DFT results

Compound	Space group	Case	Functional	Remark	Theoretical band gap [eV]	measured
tetragonal Nd10OSe14	I4_1/acd	-	PBE	4f levels left out	1.4	-
kalininite (ZnCr2S4)	-	-	HSEsol	-	1.5	-
defect chalcopyrite ZnGa2S4	I-4	on the r2SCAN structure	HSE06 with spin-orbit coupling	-	3.5	-
rhombohedral Na2Mg(CO3)2	R-3	-	revTPSS	-	4.8	-
scheelite ZrGeO4	-	-	rVV10	-	3.6	-
Cs2CdGe3S8	P212121	on the r2SCAN+rVV10 structure	G₀W₀@r2SCAN, plus r2SCAN's shift by spin-orbit coupling	-	4.1	band gap = 3.38 eV (orthorhombic)
orthorhombic SbSBr	Pnma	on the r2SCAN+rVV10 structure	G₀W₀@r2SCAN	-	2.7	band gap = 2.22 eV
orthorhombic CaTaO2N	Pmc2_1	-	B3LYP	-	3.3	CaTaO2N (orthorhombic perovskite, Pnma): band gap = 2.4 eV (powder, diffuse reflectance)
orthorhombic Ga2Sn2S5	Pna2_1	on the r2SCAN structure	G₀W₀@r2SCAN, plus r2SCAN's shift by spin-orbit coupling	-	2.6	Ga2Sn2S5 (orthorhombic): band gap = 2.02 eV
orthorhombic Ba2YInTe5	Cmc2_1	-	revTPSS	-	0.8	band gap = 1.36 eV (powder, diffuse reflectance)
monoclinic P2Se5	P2_1/c	-	PBEsol	-	0.9	-
rock-salt EuSe	Fm-3m	-	PBE	-	0.0	band gap = 1.8 eV (NaCl structure, 4f7 to 4f6(5d6s) gap)
alpha-FeP4	P21/c	-	PBE0	-	2.7	band gap = 0.32 eV (monoclinic, 300 K, thermal gap, twice the resistivity activation energy, resistivity vs temperature)
claudetite (As2O3)	P2_1/c	-	r²SCAN	-	4.3	band gap = 4.0 eV (monoclinic)
monoclinic Tl2Hg3Te4	C2/c	on the r2SCAN+rVV10 structure	evGW0	-	1.5	optical gap = 0.9 eV (at an unstated temperature)
orthorhombic BaLa2In2S7	Pbam	on the r2SCAN structure	HSE06	-	2.2	-